We ran r2SCAN+D4 on Sb_Te (site 1 of 2) in Mg₃Zn₃Se₄Te₂ (space group P3m1, #156) (sublattice concentration 1/6) (remark: doubtful: the moment doesn't fit the electron count, so bands are partly filled on this k-mesh) and found that its total spin magnetic moment of the cell is 0.556 μB and its maximum local spin moment is 0.120 μB.
When As_Fe in L12 FePd₃ (sublattice concentration 1/8) is calculated with r2SCAN, the density of states within about 0.4 eV of the Fermi energy is 0.721 states/eV per atom, the spin polarisation near the Fermi level is -42.07 %, the total spin magnetic moment of the cell is 31.44 μB and the maximum local spin moment is 3.608 μB.
When Va_S⁰ in V₂CS (space group R3̄m, #166) (28 atoms per supercell) is calculated with PBEsol, the density of states within about 0.4 eV of the Fermi energy is 0.715 states/eV per atom.
We ran r2SCAN+rVV10 on the (110) face of MgSc₃Ni₂ (space group P4/mmm, #123) (film 8.9 angstroms in thickness) and found that its E_vac − EF is 3.51 eV.
When Sb_Te (site 1 of 5) in Pb₇HgTe₈ (space group Pmmm, #47) (sublattice concentration 1/16) is calculated with HSE06, the calculated maximum gap around the Fermi energy is 0.246 eV and the calculated HOMO-LUMO gap is 0.000 eV.
When Na₃ErCl₆ (space group P2₁/c, #14) is calculated with CHGNet 0.3.0 (machine-learned potential), the cell volume per atom is 25.8 A^3/atom. Measurements on it find a volume of 25.21 Å³/atom (diffraction).
When a slab cut parallel to the (110) plane of Ti₂VSn (slab thickness of about 12 Å, indexed in the ordered cell, Sn atoms nearest the surface replaced with Si) is calculated with PBEsol, the density of states within about 0.2 eV of the Fermi energy is 1.021 states/eV per atom, the spin polarisation near the Fermi level is -17.62 % and the maximum local spin moment is 1.216 μB.
When a neutral Al interstitial in La2Ir3PdAl4 (space group P-4m2) (40-atom cell) is calculated with r2SCAN+SOC, the density of states within about 0.4 eV of the Fermi energy is 0.571 states/eV per atom.
When TaAu4 (space group I4/mmm) is calculated with PBEsol, the density of states within about 0.4 eV of the Fermi energy is 0.459 states/eV per atom.
We ran PBEsol on a slab cut parallel to the (110) plane of GdPtSi (ca. 7 Å thick, outermost platinum exchanged for palladium) and found that its E_vac − EF is 3.82 eV.
We ran PBEsol on the (101̄0) face of BaY₂S₃ (space group P3̄m1, #164) (film 10.3 angstroms in thickness) and found that its E_vac − EF is 3.63 eV.
We ran r2SCAN on ZrCu₃ (space group C2/m, #12) and found that its unit-cell edge length a is 8.525 angstrom, its length of lattice vector b is 4.922 angstrom and its length of lattice vector c is 8.607 angstrom.
We ran HSE06 on the (110) face of defect wurtzite HC₂N₃ (film 3.9 angstroms in thickness) and found that its electron affinity is 3.19 eV.
When SnReS₄ (space group Pmma, #51) is calculated with LDA, the density of states within about 0.4 eV of the Fermi energy is 0.386 states/eV per atom.
When S_O (next to 1 Sc and 2 Ta) in ScTaO₄ (space group P2₁/c, #14) (sublattice concentration 1/24) is calculated with r2SCAN, the unit-cell edge length a is 5.763 angstrom, the length of lattice vector b is 4.821 angstrom, the length of lattice vector c is 5.769 angstrom, the average distance from the dopant site to its 3 nearest neighbors is 2.393 angstrom and the relative variation of the volume per atom is 2.749 %.
When the (100) surface of Cd3Zn2Se2Te3 (space group Imm2) (8.7 Å film) is calculated with r2SCAN, the ionization potential is 5.50 eV.
We ran r2SCAN+SOC on the (101) face of Ca₂LaAu₂ (space group P4/mbm, #127) (film 7.6 angstroms in thickness) (remark: doubtful: it includes the strain energy of another functional's geometry) and found that its γ_surf is 0.88 J/m^2.
When Li₂TeS₃ (space group P2₁/c, #14) is calculated with PBEsol, the cell volume per atom is 19.4 A^3/atom.
When Si_Al (site 1 of 2) in montebrasite (LiHAlPO₅) (sublattice concentration 1/4) is calculated with PBEsol, the total spin magnetic moment of the cell is 0.944 μB and the maximum local spin moment is 0.283 μB.
We ran r2SCAN+SOC on Pd₅Se₂ (space group C2/c, #15) (remark: doubtful: it includes the strain energy of another functional's geometry) and found that its E_form is -0.20 eV atom⁻¹.
When the (100) face of Hg₅S₂Se₂Te (space group I4̄m2, #119) (film 4.3 angstroms in thickness) is calculated with r2SCAN, the electron affinity is 4.28 eV.
When Si_Sb in Al₅NAs₃Sb (space group P1, #1) (sublattice concentration 1/4) is calculated with PBEsol, the unit-cell edge length a is 3.793 angstrom, the length of lattice vector b is 5.451 angstrom, the length of lattice vector c is 10.37 angstrom, the average distance from the dopant site to its 4 nearest neighbors is 2.457 angstrom and the relative variation of the volume per atom is -1.502 %.
When CuGaSe₂ (space group I4̄2m, #121) is calculated with HSE06, the theoretical density is 4.907 g cm⁻³, the average nearest-neighbor distance ⟨dNN⟩ is 2.310 angstrom, the unit-cell edge length a is 5.551 angstrom and the average distance from Ga to its 4 nearest neighbors is 2.468 angstrom. As measured, CuGaSe2 (chalcopyrite, I-42d) has a density of 5.56 g/cm³.
When v_Te⁰ (site 1 of 2) in In₂Ga₂Se₃Te (space group P3m1, #156) (48-atom supercell, referenced to the pure elements) is calculated with r2SCAN+D3(BJ), the formation energy E_f is 2.61 eV.
We ran SCAN+rVV10 on the (010) face of La₃NTeSe (space group P2₁/m, #11) (film 6.3 angstroms in thickness) and found that its density of states within about 0.2 eV of the Fermi energy is 0.738 states/eV per atom.
When the (010) face of Ba₃SiI₂ (space group Fddd, #70) (film 6.9 angstroms in thickness) is calculated with r2SCAN, the electron affinity is 1.90 eV.
We ran vdW-DF-cx on Sr₇CaNi₄ (space group P1, #1) and found that its density of states within about 0.4 eV of the Fermi energy is 0.873 states/eV per atom.
When the (110) face of Co₇Ge₃ (space group C2/m, #12) (film 14.3 angstroms in thickness) is calculated with PBEsol, the density of states within about 0.2 eV of the Fermi energy is 1.181 states/eV per atom, the spin polarisation near the Fermi level is -45.59 % and the maximum local spin moment is 1.430 μB.
When ZrTaC (space group C2/m, #12) is calculated with PBEsol, the density of states within about 0.2 eV of the Fermi energy is 0.703 states/eV per atom.
We ran r2SCAN on Y8FeSb3TeSe3 (space group C2/m) and found that its density of states within about 0.4 eV of the Fermi energy is 0.497 states/eV per atom and its mixing energy relative to Y₈FeSb₃Te₄ and Y₈FeSb₃Se₄ in the R3̄m structure is 22.35 meV per atom.
When v_P⁰ (site 1 of 5) in Ga₄Al₆P₅Sb₅ (space group P1, #1) (40-atom supercell, referenced to the pure elements) is calculated with PBEsol, the formation energy E_f is 3.20 eV.
When Y₂S₃ (space group Pnma, #62) is calculated with rev-vdW-DF2 (remark: doubtful: it includes the strain energy of another functional's geometry), the E_form is -2.30 eV atom⁻¹. In experiments on Y2S3 (P21/m), the formation enthalpy is -1180 kJ/mol (298 K).